Computed values

## TiSiO4 [Cmmm]
PBEsol results
remark: doubtful
average high-frequency dielectric constant: 5.744

## triclinic Li₄GeO₄ [P-1, No. 2], (001)-plane biaxial strain: +1%
PBEsol results
mean atomic volume: 9.9 Å3/atom
observed: unstrained Li4GeO4 (Cmcm): volume = 9.60 Å³/atom (diffraction)

## GeSiO4 [P21/c], +1.5% uniaxial strain along [001]
PET-OMAD-S (machine-learned potential) results
mean atomic volume: 8.7 Å3/atom

## monoclinic ordered Ga₀.₄Al₀.₆Sb₀.₄As₀.₆ [Cm, No. 8]
MACE-MPA-0+D3(BJ) (machine-learned potential) results
remark: without LO-TO splitting
highest optical phonon frequency at Γ: 344 cm-1